DFT-PBEsol predicts that In4Ga2P3As3 in P3m1 has an elastic constant C44 of 28.45 GPa, a Poisson's ratio (Hill average) of 0.285, a Vickers hardness (empirical estimate) of 4.825 GPa, a longitudinal speed of sound in a polycrystal of 4.572 km/s, a transverse speed of sound in a polycrystal of 2.507 km/s and an elastic Debye temperature of 284.8 K.
PET-OMAD-S (machine-learned potential) predicts that WMo2Re in P4/mmm has an elastic constant C44 of 110.0 GPa, a Poisson's ratio (Hill average) of 0.340, a longitudinal speed of sound in a polycrystal of 5.336 km/s, a transverse speed of sound in a polycrystal of 2.630 km/s and an elastic Debye temperature of 354.5 K.
MACE-MPA-0 (machine-learned potential) predicts that FeNi5 in P4/mmm has an elastic constant C44 of 133.6 GPa, a Poisson's ratio (Hill average) of 0.304, a longitudinal speed of sound in a polycrystal of 6.092 km/s, a transverse speed of sound in a polycrystal of 3.235 km/s and an elastic Debye temperature of 482.4 K.
PBEsol+D3(BJ) predicts that RbIF2 in P63/mmc has an elastic constant C44 of -2.70 GPa.
DFT-PBEsol predicts that chalcopyrite copper indium diselenide has an elastic constant C44 of 31.97 GPa, a Poisson's ratio (Hill average) of 0.341, a longitudinal speed of sound in a polycrystal of 4.009 km/s, a transverse speed of sound in a polycrystal of 1.972 km/s and an elastic Debye temperature of 228.1 K. When it is measured, the Poisson's ratio is 0.35 (polycrystal, 295 K, from pulse-echo speeds of sound), the longitudinal speed of sound is 3.77 km/s (diamond-like, literature experiment), the transverse speed of sound is 1.982 km/s (polycrystal, 295 K, ultrasonic pulse-echo) and the Debye temperature is 218 K (chalcopyrite).
PET-OMat-S (machine-learned potential) predicts that SnGe13 in I-4m2 has an elastic constant C44 of 47.63 GPa, a Poisson's ratio (Hill average) of 0.212, a Vickers hardness (empirical estimate) of 5.729 GPa, a longitudinal speed of sound in a polycrystal of 4.522 km/s, a transverse speed of sound in a polycrystal of 2.734 km/s and an elastic Debye temperature of 308.4 K.
PET-MAD-S 1.6 (machine-learned potential) predicts that FrRb2Ag3As2 in R-3m has an elastic constant C44 of 12.93 GPa, a Poisson's ratio (Hill average) of 0.311, a longitudinal speed of sound in a polycrystal of 2.514 km/s, a transverse speed of sound in a polycrystal of 1.317 km/s and an elastic Debye temperature of 138.4 K.
CHGNet 0.3.0+D3(BJ) (machine-learned potential) predicts that Ca2CdWO6 in R3 has an elastic constant C44 of 30.11 GPa, a Poisson's ratio (Hill average) of 0.353, a longitudinal speed of sound in a polycrystal of 4.872 km/s, a transverse speed of sound in a polycrystal of 2.320 km/s and an elastic Debye temperature of 327.0 K.